formula; symmetry; system; measured; method; result
NaHgBi; F-43m; -; -; r²SCAN; volume 29 Å³/atom
CaCN3H3; P-6, #174; -; -; HSE; calculated direct band gap 4.87 eV
WSb2O6; P21/c; -; WSb2O6 (P-1): band gap 2.38 eV (nanostructure, UV-vis absorption edge of a suspension); HSE; calculated band gap Eg 1.3 eV
Zn4TeCl6; F-43m, #216; -; -; r2SCAN+rVV10; energy above the lowest-energy combination of other phases 39 meV per atom
Ba2BiRhO6; Fm-3m, #225; -; -; HSE; calculated band gap Eg 0.0 eV
rhombohedral CsGeCl3; R3m, #160; temperature: 300, carriers: holes, doping: 18; -; strained cells' stresses (r2SCAN+rVV10); AMSET input longitudinal modulus 27 GPa
double perovskite La2MgSnO6; -; -; -; r2SCAN, of the electrons alone, at long wavelengths; "index of refraction 2.057; optical anisotropy Δn 0.036"
Mg4BeSi10O25; Cc, #9; -; -; r²SCAN; calculated band gap Eg 5.7 eV
CrSi2-type WAl2; -; -; -; r²SCAN; net magnetization 0.0 Bohr magnetons per atom
Tl2O; P42/mnm, #136; -; -; HSE; calculated direct band gap 1.15 eV
Sc8O11; P-1; -; -; r²SCAN; net magnetization 0.0 Bohr magnetons per atom
SrPbI4; Pmc21, #26; -; -; r2SCAN, of the electrons alone; "optical anisotropy Δn 0.015; index of refraction 2.204"
SrNiCuAs2; I-4m2; -; -; r²SCAN; net magnetization 0.0 Bohr magnetons per atom
Ba7B16O31; C2, #5; -; -; r²SCAN; "density 3.63 g/cm^3; cohesive energy of the solid 6.58 eV/atom"
MgRh2Ga; Fm-3m, #225; -; -; r²SCAN; r2SCAN square-wire resistivity ρ (w = 8 nm, T = 300 K) 17.9 μΩ cm
K2NaGaP2; Ibam, #72; gap: HSE06, wavelength: 589, thickness: 500; -; r2SCAN with independent particles and HSE06's gap, at 589 nm; "refractive index at 589 nm (for photon energies below the direct gap) 2.81; refractive-index anisotropy Δn at 589 nm (when below the direct energy gap) 0.182"
CoAlO3; R3c, #161; -; -; r²SCAN; net magnetization 0.0 Bohr magnetons per atom
ScReB2; Pnma, #62; -; -; r²SCAN; "shear modulus G 151.2 GPa; Young modulus 374 GPa"
UV2O8; C2/m, #12; -; -; r²SCAN; net magnetization 0.0 Bohr magnetons per atom
NaCdAs; Pca21; -; -; r²SCAN; "density 4.52 g/cm^3; energy above the lowest-energy combination of other phases 61 meV per atom"
BeSi2As2; I41/amd; -; -; PBEsol, fully quasi-harmonic; mean linear thermal expansion coefficient at 300 K (full QHA, PBEsol) 3.9 10⁻⁶/K
AlPS4; P-42c, #112; -; -; r²SCAN; "density 2.35 g/cm^3; energy above the lowest-energy combination of other phases 29 meV per atom; cohesive energy of the solid 3.80 eV/atom"
LaRhSi3; I4mm; -; -; r2SCAN, quasi-harmonic to first order; "mean linear thermal expansion coefficient at 300 K from r2SCAN 9.6 10⁻⁶/K; r²SCAN mean coefficient of linear thermal expansion (CLTE) between 300 and 1000 K 10.4 10⁻⁶/K; average Grüneisen parameter at 300 K (r2SCAN) 1.65; (∂P/∂T)_V at 300 K (r2SCAN) 3.45 MPa/K"
TeSeO4; Cmc21, #36; -; TeSeO4 (Cc): density 4.927 g/cm³ (X-ray diffraction); r2SCAN+rVV10; "density 4.89 g/cm^3; energy above the lowest-energy combination of other phases 23 meV per atom; cohesive energy of the solid 3.69 eV/atom"